{"compound": "Rb2TaO3(OH)", "space_group": "Cm, No. 8", "method": "r2SCAN meta-GGA", "volume per atom [A^3/atom]": 15.0}
{"compound": "LiTi3P4", "space_group": "R-3m", "method": "r2SCAN meta-GGA", "volume per atom [A^3/atom]": 16.4}
{"compound": "Ba2LaN2Cl", "space_group": "Pc, No. 7", "method": "r²SCAN+rVV10", "volume per atom [A^3/atom]": 23.9}
{"compound": "Mg5SiSb2", "space_group": "R-3m", "method": "r²SCAN+rVV10", "volume per atom [A^3/atom]": 24.1}
{"compound": "CHAsO", "space_group": "Pmn21", "method": "r2SCAN meta-GGA", "volume per atom [A^3/atom]": 10.5}
{"compound": "MgNi3In2", "space_group": "P6/mmm", "method": "r2SCAN meta-GGA", "volume per atom [A^3/atom]": 16.7}
{"compound": "rhombohedral bismuth(III) iodide", "method": "r²SCAN+D4", "volume per atom [A^3/atom]": 44.1, "experiment": "volume 42.23 Å³/atom (diffraction)"}
{"compound": "Ba2NbSbO6", "space_group": "R3", "method": "GGA-PBE", "volume per atom [A^3/atom]": 16.9}
{"compound": "lithium hafnium nitride (Li2HfN2)", "space_group": "P-3m1, No. 164", "method": "r2SCAN meta-GGA", "volume per atom [A^3/atom]": 9.9}
{"compound": "sodium iridium phosphide (NaIrP)", "space_group": "P213, No. 198", "method": "r2SCAN meta-GGA", "volume per atom [A^3/atom]": 19.9}
{"compound": "NaPOS2", "space_group": "P21, No. 4", "method": "r²SCAN+rVV10", "volume per atom [A^3/atom]": 21.0}
{"compound": "β-KBiP2Se6", "method": "r²SCAN+rVV10", "volume per atom [A^3/atom]": 27.0, "experiment": "volume 27.13 Å³/atom (diffraction)"}
{"compound": "lead aluminum oxide (Pb4Al2O7)", "space_group": "P-3m1, No. 164", "method": "HSE06 hybrid DFT", "volume per atom [A^3/atom]": 16.0}
{"compound": "GaAsP2O8", "space_group": "C2, No. 5", "method": "r2SCAN meta-GGA", "volume per atom [A^3/atom]": 11.9}
{"compound": "trilithium niobate", "space_group": "C2/m, No. 12", "method": "r²SCAN+rVV10", "volume per atom [A^3/atom]": 10.6, "experiment": "Li3NbO4 (I23): volume 9.36 Å³/atom (diffraction)"}
{"compound": "Zr-Ni-Pt compound ZrNiPt2", "space_group": "P4/mmm, No. 123", "method": "GGA-PBEsol", "volume per atom [A^3/atom]": 14.9}
{"compound": "barium hexaselenodiphosphate(IV)", "space_group": "P21/c, No. 14", "method": "r²SCAN+rVV10", "volume per atom [A^3/atom]": 28.6, "experiment": "volume 28.68 Å³/atom (diffraction)"}
{"compound": "calcium cobalt protactinium oxide (Ca2CoPaO6)", "space_group": "R-3, No. 148", "method": "r²SCAN+U", "volume per atom [A^3/atom]": 12.4}
{"compound": "CsCl-type ScZn", "method": "r2SCAN meta-GGA", "volume per atom [A^3/atom]": 18.5, "experiment": "volume 18.80 Å³/atom (diffraction)"}
{"compound": "KPS2", "space_group": "Pnma, No. 62", "method": "HSE06+D3", "volume per atom [A^3/atom]": 23.9}
{"compound": "cesium sodium telluride (CsNaTe)", "space_group": "Pnma, No. 62", "method": "r²SCAN+rVV10", "volume per atom [A^3/atom]": 37.8}
{"compound": "La-Ni-Ga compound La2NiGa10", "space_group": "I4/mmm, No. 139", "method": "r2SCAN meta-GGA", "volume per atom [A^3/atom]": 18.9}
{"compound": "NaSr2Sn3", "space_group": "Cmcm", "method": "r²SCAN+rVV10", "volume per atom [A^3/atom]": 33.3}
{"compound": "Cs6PtO2", "space_group": "P-31m", "method": "r²SCAN+rVV10", "volume per atom [A^3/atom]": 37.4}